1. Sr4Mg3Zn2 (#12): r2SCAN volume 33.4 Å³/atom
2. FeRh2Al3 (#123): r2SCAN volume 13.0 Å³/atom
3. Gd6OsO12 (#148): r2SCAN volume 14.1 Å³/atom
4. Ba3NpZr2O9 (#164): r²SCAN+U volume 15.7 Å³/atom
5. PdGe4 (#68): r2SCAN volume 17.9 Å³/atom
6. BaAu2SnSb (#119): r²SCAN+rVV10 volume 26.4 Å³/atom
7. Cs4NdPm3Se8 (#166): r²SCAN+rVV10 volume 33.8 Å³/atom
8. CdGaIBr4 (C2/m): r²SCAN+rVV10 volume 40.0 Å³/atom
9. Tb5Tl3 (#140): r2SCAN volume 28.5 Å³/atom; vs measured: Tb5Tl3 (P63/mcm): volume = 28.78 Å³/atom (diffraction)
10. CaPd2Si3 (#12): r2SCAN volume 16.8 Å³/atom
11. Ti2CuN (#63): r2SCAN volume 12.0 Å³/atom
12. Sr2Ag3AuZn4 (#115): r2SCAN volume 21.6 Å³/atom
13. CS2 (Cmce): r²SCAN+rVV10 volume 25.2 Å³/atom
14. CeHg4Pb (P6/mmm): r2SCAN volume 25.7 Å³/atom
15. Nb2Mn3Pd (Ama2): r2SCAN volume 15.3 Å³/atom
16. Ca2CmSbO6 (#7): r2SCAN volume 13.4 Å³/atom
17. KHg2GaBr4 (#70): r²SCAN+rVV10 volume 37.3 Å³/atom
18. Ti3Ni12Si (#123): r2SCAN volume 11.1 Å³/atom
19. SrCuGe (#44): r2SCAN volume 21.8 Å³/atom
20. KMnBr2F (#123): r²SCAN+U+rVV10 volume 24.1 Å³/atom
21. Sb4PTe7 (#164): r²SCAN+rVV10 volume 31.0 Å³/atom
22. CaCu8In3 (#160): r2SCAN volume 15.1 Å³/atom
23. Y5Pd2Pt (#140): r2SCAN volume 24.5 Å³/atom
24. LaTi4S8 (#166): r2SCAN volume 21.7 Å³/atom